1. chalcopyrite lithium gallium ditelluride: r²SCAN+D4 average volume per atom 29.6 Å³ per atom
2. cesium triiodogermanate (R3m), based on the r²SCAN-rVV10 crystal structure: HISS computed VBM–CBM gap 1.26 eV; vs experiment: band gap 1.6 eV
3. beryllium (P6_3/mmc): rev-vdW-DF2 polycrystalline shear modulus G 157 GPa, isotropic Young's modulus 329 GPa, polycrystalline Poisson's ratio ν 0.0493, single-crystal elastic constant C11 306 GPa, single-crystal elastic constant C12 25.0 GPa, single-crystal elastic constant C13 13.7 GPa; vs experiment: shear modulus 141 GPa, Young's modulus 303 GPa (298 K), Poisson's ratio 0.033 (single crystal, Hill average of measured single-crystal constants), C11 292.3 GPa (single crystal, 298 K, adiabatic), C12 27 GPa (hexagonal, single crystal, 298 K, adiabatic), C13 14 GPa (hcp, single crystal, 298 K)
4. dicopper antimonide (P4/nmm): HSE06 formation energy from the elements -0.05 eV/atom; vs experiment: formation enthalpy -11.7 kJ/mol, or -0.0404 eV/atom (298 K)
5. Th3Si2 (P4/mbm): PET-OMat (a learned potential that was trained on PBE), at its own relaxed structure and not DFT's average volume per atom 25.7 Å³ per atom; vs experiment: volume 25.50 Å³/atom (diffraction)
6. Bi4GeTe7 (P-3m1): PBE a-axis length 4.411 Å, lattice constant c 24.998 Å; vs experiment: a = 4.348, c = 23.92 Å
7. cubic trihafnium tetranitride: LDA incompressibility 276 GPa; vs experiment: bulk modulus 227 GPa (powder, compression measurements)
8. monoclinic sodium metathioantimonite: PBEsol formation energy from the elements -0.69 eV/atom
9. spinel CdCr2Se4 (Fd-3m): r2SCAN single-crystal elastic constant C33 97.4 GPa, single-crystal elastic constant C44 37.5 GPa, single-crystal elastic constant C66 37.5 GPa
10. 1T-titanium(IV) telluride (P-3m1): PBE0 a-axis length 3.783 Å, lattice constant c 7.061 Å; vs experiment: a = 3.77, c = 6.51 Å (CdI2 type (C6))
11. Heusler Fe2VSn: BEEF-vdW Fe spin moment 1.71 μB, V spin moment 0.00 μB
12. alpha-hafnium metal: optB88-vdW compressional wave velocity vp 3.70 km s⁻¹, transverse elastic wave velocity 2.00 km s⁻¹, Debye temperature TD 236 K; vs experiment: longitudinal speed of sound 3840 m/s (polycrystal), transverse speed of sound 2 km/s (hcp), Debye temperature 252 K (hex)